Compound & Space group & Method & Calculated band gap [eV] & experiment \\
\hline
triclinic Be2Li6O5 & P-1, triclinic & GW (G₀W₀@r2SCAN) & 8.38 & - \\
Al3BC & P63mc & HSE & 0.61 & - \\
orthorhombic molybdic oxide & Pcca, orthorhombic & HSE & 2.76 & MoO3 (orthorhombic layered, Pnma): band gap 3.0 eV \\
tetragonal O5TiW & P4/n, tetragonal & HSE & 4.09 & - \\
Zn3Ga2Sn2SiN8 & Pc & HSE & 2.43 & - \\
cubic Mg21O26Ti6 & Fm-3m, cubic & HSE & 1.28 & - \\
triclinic Cs6F34NbO2Ta5 & P1, triclinic & HSE & 5.19 & - \\
monoclinic CsRbSiTe3 & P2/m, monoclinic & HSE & 1.68 & - \\
FeAlN2 & I-42d & HSE & 3.23 & - \\
CuAl5Te4S4 & P1 & HSE & 2.83 & - \\
monoclinic zinc pyrovanadate & P2_1/c, monoclinic & HSE & 4.44 & - \\
monoclinic ordered Sn0.1Si0.9 & P2_1, monoclinic & HSE & 0.98 & - \\
trigonal AgGa2LiO4 & P-3m1, trigonal & an optimally tuned hybrid with spin-orbit coupling & 3.65 & - \\
trigonal CF2N2Sr2 & P-3m1, trigonal & HSE & 5.05 & - \\
monoclinic Cr6InLu3O24 & C2, monoclinic & HSE & 3.32 & - \\
MgIn2GeN4 & I-42m & HSE & 1.95 & - \\
orthorhombic Cs4O4STe & Pmc2_1, orthorhombic & HSE & 3.18 & - \\
tetragonal As4HNa4Rh2 & P4/mnc, tetragonal & r2SCAN+rVV10 & 0.00 & - \\
CsGaSe2-mC16 & - & an optimally tuned hybrid with spin-orbit coupling & 4.41 & - \\
hexagonal AsAuK2Mg & P6_3/mmc, hexagonal & HSE & 1.29 & - \\
monoclinic Ag8AuF48Ta7 & C2/m, monoclinic & HSE & 1.96 & - \\
distorted perovskite calcium hafnium sulfide & - & HSE & 2.33 & - \\
Na2Ba3Ca5B6N12 & P-1 & HSE & 3.47 & - \\
monoclinic CsHf2SeTe3 & P2_1/m, monoclinic & DFT-LDA & 0.00 & - \\
triclinic Al2CdCsGa3Se9Te3Zn3 & P1, triclinic & r2SCAN+rVV10 & 2.06 & - \\
rhombohedral CsO3RbSn2 & R-3m, rhombohedral & HSE & 1.83 & - \\
orthorhombic O8PbSn3 & Cmmm, orthorhombic & r2SCAN+rVV10 & 0.92 & - \\
SrRuO4 & I41/a & HSE & 2.18 & - \\
triclinic Ba6CdCu5Ge4Li5S24Si2 & P1, triclinic & HSE & 2.79 & - \\
rhombohedral CaLaPS6Si & R3, rhombohedral & r²SCAN & 2.51 & - \\
tetragonal Ni2P4Rb & I4/mmm, tetragonal & GGA-PBEsol & 0.00 & - \\
tetragonal Be2Cu3Ga3Te8 & P-4, tetragonal & r2SCAN+rVV10 & 1.05 & - \\